r²SCAN predicts that Ca2Pt2Ag (space group Immm) has a mean atomic volume of 21.6 Å3/atom.
Boltzmann equation in r2SCAN, with Hf's mass set to 91.2 predicts that SrHfP2 (space group R-3m) (temperature: 350, mass of: Hf, mass: 91.2) (remark: without scattering by electrons; metallic, and in good metals electrons carry most of the heat; the lattice part leaves out scattering by electrons, so may be too high) has a b-axis lattice thermal conductivity at 350 K (BTE, r2SCAN) with the atomic mass of one element changed of 9.18 W/m-K and a c-axis lattice thermal conductivity at 350 K from the Boltzmann transport equation in r2SCAN with the atomic mass of one element altered of 8.76 W/m-K.
r2SCAN+rVV10 predicts that BaZnAsH (space group No. 129) has a computed lowest direct bandgap of 0.53 eV.
r²SCAN gives Fe4Co8Ga3Ge (space group No. 221) a K_0 of 208 GPa.
r2SCAN+rVV10 gives Hf6PtC4 (space group No. 63) (remark: without scattering by electrons; metallic, and in good metals electrons carry most of the heat; the lattice part leaves out scattering by electrons, so may be too high) a lattice thermal conductivity κ_a at 300 K from r2SCAN BTE calculations of 22.10 W/m-K, a lattice contribution to the thermal conductivity along b at 300 K (Boltzmann transport, r2SCAN meta-GGA) of 13.50 W/m-K, a r2SCAN BTE lattice thermal conductivity along c at 300 K of 9.04 W/m-K, an isotopically pure average lattice thermal conductivity at 300 K (r2SCAN, BTE) of 15.73 W/m-K and a r2SCAN Boltzmann-transport lattice thermal conductivity κ_l along the best-conducting direction at 300 K of 22.10 W/m-K.
Boltzmann equation in r2SCAN, with Cu's mass set to 27 gives CuAl3As2Se2 (space group No. 115) (temperature: 300, mass of: Cu, mass: 27.0) a Tr(κ_ph)/3 at T = 300 K from the phonon Boltzmann equation at the r2SCAN level, with one atomic species assigned a different mass of 23.15 W/m-K, a lattice thermal conductivity along the most conductive direction at 300 K (BTE, r2SCAN, atomic mass of one element changed) of 26.94 W/m-K, a lattice thermal conductivity along the least conductive direction at 300 K (BTE, r2SCAN, one element's atomic mass modified) of 15.57 W/m-K, a r2SCAN-BTE phonon thermal conductivity anisotropy factor (highest/lowest direction) at 300 K after changing the atomic mass of one element of 1.73, a direction-averaged κ_L at 300 K without isotope scattering (r2SCAN phonon BTE, modified atomic mass for one element) of 23.82 W/m-K and a mean relative phonon linewidth at 300 K (BTE, r2SCAN, one element's mass changed) of 0.92 %.
HSE06 gives In5GeSb3Te (space group No. 1) a computed E_gap of 0.39 eV.
r²SCAN predicts that YScS2 (space group No. 166) has a mass density of 4.24 g/cm³, a decomposition energy (negative if stable) of 21 meV per atom, an E_coh of 5.69 eV atom⁻¹ and a DOS at E_F of 0.49 per eV per atom.
r²SCAN predicts that Zr3NbC (space group No. 12) has a clean-limit λ_L (r2SCAN, SOC-corrected where applicable) of 99 nm, an intrinsic coherence length ξ_0 (r²SCAN, SOC-corrected where applicable) of 375 nm, a product λ⟨ω²⟩ of EPC constant and mean square phonon frequency in r2SCAN, with any SOC correction of 279 meV² and a logarithmic average phonon frequency ω_log in r2SCAN, including any spin-orbit correction of 17.3 meV.
HSE06 predicts that Zn8Te7Se (space group F-43m) has a computed E_gap of 1.87 eV.
G0W0@r2SCAN gives Ni4GeSi3 (space group No. 11) a G0W0 electron lifetime at 2 eV of 8.8 fs, an electron λ_inel (2 eV, G₀W₀) of 6.1 nm, an electron λ_inel (5 eV, G₀W₀) of 1.8 nm, a G0W0 quasiparticle lifetime of holes 2 eV below the Fermi level of 10.9 fs and an inelastic scattering length of holes at 2 eV in the G0W0 approximation of 1.3 nm.
r2SCAN, with independent particles predicts that Pd4Cu (space group No. 139) has a film extinction coefficient at 365 nm of 2.79 and a film refractive index at 365 nm of 1.49.
r²SCAN gives the (021) surface of SrZr2O5 (space group Cmcm) an E_surf of 1.01 J/m^2.
r²SCAN predicts that RbAlS3 (space group No. 9) has a mass density of 2.48 g/cm³, a decomposition energy (negative if stable) of 50 meV per atom and an E_coh of 3.82 eV atom⁻¹.
r²SCAN gives defect chalcopyrite CdIn2Te4 (space group I-4) an electronic dielectric permittivity ε_el (r2SCAN meta-GGA) of 8.21.
Boltzmann equation in r2SCAN+rVV10, with Mg's mass set to 95.2 predicts that Mg3TeSe2 (space group No. 9) (temperature: 300, mass of: Mg, mass: 95.2) has a Tr(κ_ph)/3 at T = 300 K from the phonon Boltzmann equation at the r2SCAN level, with one atomic species assigned a different mass of 6.76 W/m-K, a lattice thermal conductivity along the most conductive direction at 300 K (BTE, r2SCAN, atomic mass of one element changed) of 7.20 W/m-K, a lattice thermal conductivity along the least conductive direction at 300 K (BTE, r2SCAN, one element's atomic mass modified) of 6.24 W/m-K, a r2SCAN-BTE phonon thermal conductivity anisotropy factor (highest/lowest direction) at 300 K after changing the atomic mass of one element of 1.15, a direction-averaged κ_L at 300 K without isotope scattering (r2SCAN phonon BTE, modified atomic mass for one element) of 6.99 W/m-K and a mean relative phonon linewidth at 300 K (BTE, r2SCAN, one element's mass changed) of 1.10 %.
Boltzmann equation in r2SCAN+rVV10 predicts that chalcopyrite AgAlTe2 (temperature: 300) has an isotropic average of the lattice thermal conductivity tensor at 300 K (Boltzmann transport, r2SCAN meta-GGA) of 1.51 W/m-K, a lowest principal lattice thermal conductivity at 300 K from the phonon Boltzmann equation with r2SCAN force constants of 1.43 W/m-K, a κ_L,max/κ_L,min at 300 K (r2SCAN, BTE) of 1.08, an average relative linewidth ⟨Γ/ω⟩ at 300 K from the r2SCAN phonon Boltzmann equation of 2.73 % and a r2SCAN BTE coherent share of κ_lat at 300 K of 5.68 %.
When LiYMo2O8 (P-1) is measured, the volume is 13.00 Å³/atom (diffraction). r²SCAN gives scheelite-type LiYMo2O8 (space group No. 82) a mean atomic volume of 12.2 Å3/atom.
HSE06 predicts that HgCd4S5 (space group No. 160) has a computed lowest direct bandgap of 1.51 eV.
perturbation theory (r2SCAN) predicts that AgCd2AlS4 (space group No. 31) (temperature: 600, bands: hse06, carriers: holes, doping: 19) has an ε_∞ used in AMSET of 5.3.
HSE06 gives CuTaO3 (space group R-3c) a static k value of 270.3.
Experiment gives Bi2TeSe2 (R-3m) a formation enthalpy of -128 kJ/mol. r2SCAN+rVV10 gives skippenite (Bi2TeSe2) (space group R-3m) a formation enthalpy of -0.35 eV atom⁻¹.
In experiments on Ba3Ga3TaSi2O14 (P321), the volume is 14.17 Å³/atom (298 K, diffraction). r²SCAN predicts that Ba3Ga3TaSi2O14 (space group No. 150) has a mean atomic volume of 14.3 Å3/atom.
r2SCAN+U predicts that Li4V3OF11 (space group No. 1) has a mass density of 3.36 g/cm³ and a decomposition energy (negative if stable) of 38 meV per atom.